Calculated properties

With rev-vdW-DF2, we obtain for hexagonal PtO2 (P63mc) a calculated direct band gap of 1.871 eV.

With HSE06, we obtain for Cs2LiSbBr6 (Amm2) a calculated direct band gap of 0.932 eV.

In experiments on CuAlCl4 (P-42c), the optical gap is 4.39 eV (powder, diffuse reflectance). Calculations on CuAlCl4 (P2/m) with LDA yield a calculated direct band gap of 1.750 eV.

With GW (G0W0 from PBE), we obtain for cubic SnHf3O8 (Pm-3m) a calculated direct band gap of 1.608 eV.